First-principles data

r²SCAN predicts that V_N[0] (site 4 of 4) in rhombohedral BAl5N6 (R3, no. 146) (48 atoms per supercell) has a net spin magnetic moment per cell of 1 μ_B and a largest on-site spin moment of 0.107 μ_B.
rev-vdW-DF2 gives As_Te (next to 3 Sb) in rhombohedral GeSb2Te4 (R3m, no. 160) (sublattice concentration 1/16) an energy of substitution of 0.3 eV.
SevenNet-0 (machine-learned potential) predicts that V_Zr[0] in orthorhombic ZrO2 (Pnma, no. 62) (24-atom supercell, O-rich conditions) has an energy of formation of 7.1 eV.
LDA gives an isolated sheet of monoclinic ordered MoSe1.5Te0.5 (Cm, no. 8) (1 monolayer) (remark: doubtful) an ionisation energy of 5.1 eV.
r²SCAN gives Br substituting for S (site 2 of 2) in KS (P-62m) (8.33% Br) (remark: doubtful: the run may have ended in a false, metastable or unconverged electronic or spin state) a calculated largest energy gap near the Fermi level of 1.958 eV and a calculated HOMO-LUMO energy gap ΔE_HL of 0.000 eV.
r²SCAN predicts that a (100)-oriented monoclinic Co2AgCu4 surface (C2/m, no. 12) (15.8 Å thick film) (remark: doubtful: it includes the strain energy of another functional's geometry) has a γ_surf of 2.0 J m-2.
GGA-PBEsol gives orthorhombic ThAlPt2 (Cmcm, no. 63) (remark: doubtful: the cell and its end members may not have kept one structure) a mixing enthalpy with respect to P63/mmc ThPt3 and P63/mmc ThAl3 of -176.8 meV per atom.
PBEsol+D3(BJ) predicts that orthorhombic Cd2HgSTe2 (Imm2, no. 44) has a calculated band gap of 0.0 eV.
GGA-PBEsol predicts that orthorhombic Ag2AuIn (F222, no. 22) has an average volume per atom of 18 Å³ per atom.
GGA-PBE predicts that a neutral N vacancy in MoN (P63/mmc) (32-atom cell, N-rich) has an energy of formation of 1.2 eV.
PET-MAD-S 1.6 (machine-learned potential) gives A15 Zr3Au an average volume per atom of 21 Å³ per atom. When Zr3Au (Pm-3n) is measured, the volume is 20.64 Å³/atom (diffraction).
GGA-PBEsol predicts that a (100)-oriented D023 ZrAl3 surface (I4/mmm, no. 139) (10.0 Å thick film) has a density of states within about 0.2 eV of the Fermi energy of 0.411 states/eV per atom.
RPBE gives trigonal Cu2Al3 (P-3m1, no. 164) a density of states within about 0.4 eV of the Fermi energy of 0.292 states/eV per atom.
GGA-PBE predicts that NaGaSSe (P3m1) has a C44 of 18.32 GPa, a VRH Poisson's ratio of 0.298, a v_L (polycrystal) of 4.410 km s⁻¹, a polycrystalline transverse sound velocity of 2.367 km s⁻¹ and a Debye temperature derived from elastic moduli of 286.6 K.
PET-MAD-S 1.6+D3(BJ) (machine-learned potential) predicts that monoclinic BiSbS3 (Cm, no. 8) has an average volume per atom of 26 Å³ per atom.
r2SCAN0 gives V_Na[0] in hexagonal Na3Bi (P63/mmc, no. 194) (24 atoms per supercell) (remark: doubtful) a net spin magnetic moment per cell of 0.248 μ_B and a largest on-site spin moment of 0.040 μ_B.
GGA-PBEsol gives monoclinic ordered Sn0.25Ge0.5Si0.25O2 (Pm, no. 6) an average volume per atom of 10 Å³ per atom.
HSE06@PBE predicts that a (110)-oriented zinc-blende Si0.5Sn0.5 surface (8.6 Å thick hydrogen-passivated film) has a CBM depth below vacuum of 3.2 eV.
r²SCAN gives V_Ge[0] in rutile GeO2 (24 atoms per supercell) a calculated largest energy gap near the Fermi level of 1.872 eV and a calculated HOMO-LUMO energy gap ΔE_HL of 0.000 eV. In the lab, undoped GeO2 (rutile, P42/mnm) shows a band gap of 4.6 eV.
GGA-PBE gives the (010) surface of TaVO5 (P21/m) (7.5 Å film) a CBM depth below vacuum of 5.0 eV.
WC predicts that Br_Se in a sheet of VSe2 (doped with 4.17% bromine) (remark: doubtful) has a largest on-site spin moment of 0.677 μ_B.
SevenNet-0 (machine-learned potential) predicts that a neutral Cl vacancy (4-fold site) in H4Pb2CuO4Cl2 (P4mm) (26-atom cell, from the pure elements) has an energy of formation of 2.2 eV.
GGA-PBEsol gives orthorhombic InS (Pnnm) a calculated minimum direct energy gap of 1.470 eV. In experiments on it, the smallest direct gap is 2.45 eV (single crystal, 290 K, electroreflectance).
WC predicts that an isolated sheet of MnPS3 (remark: not the ground state) has a largest on-site spin moment of 3.952 μ_B.
HSE predicts that rhombohedral VCrTe3 (R-3, no. 148) has a calculated band gap of 0.0 eV.
PET-OMat-S (machine-learned potential) predicts that a (010)-oriented monoclinic SnGe2STe2 surface (Cm, no. 8) (6.3 Å thick film) has a γ_surf of 0.3 J m-2.
r²SCAN predicts that Cd_In in tetragonal Ag3In2Sn (P4/mmm, no. 123) (sublattice concentration 1/8) has an a of 3.104 Å, a c of 12.92 Å, an average distance from the dopant site to its 12 nearest neighbors of 3.041 Å and an atomic volume change ΔΩ/Ω_0 of -0.598 %.
GGA-PBE gives MnP-type PdSi (Pnma) a density of states within about 0.4 eV of the Fermi energy of 0.274 states/eV per atom.
LDA gives the (0001) surface of α-Ga2O3 (R-3c) (4.5 Å film) a CBM depth below vacuum of 4.4 eV. In the lab, Ga2O3 (β) shows an electron affinity of 4 eV (bulk).
GFN1-xTB (tight binding) gives Sb_Ge in tetragonal Si3CGe2 (I-4m2, no. 119) (doped with 10% antimony) a density of states within about 0.4 eV of the Fermi energy of 0.132 states/eV per atom.
MACE-MPA-0 (machine-learned potential) predicts that Ni_Zr[0] in cubic ZrNi4Zn (F-43m, no. 216) (24 atoms per supercell, pure elements as reference) has an energy of formation of 3.1 eV.
GGA-PBE predicts that monoclinic Si4C3Ge (Cm, no. 8) has an a of 12.38 Å, a b of 3.223 Å, a c of 5.801 Å and a β (conventional cell) of 117.5 degrees.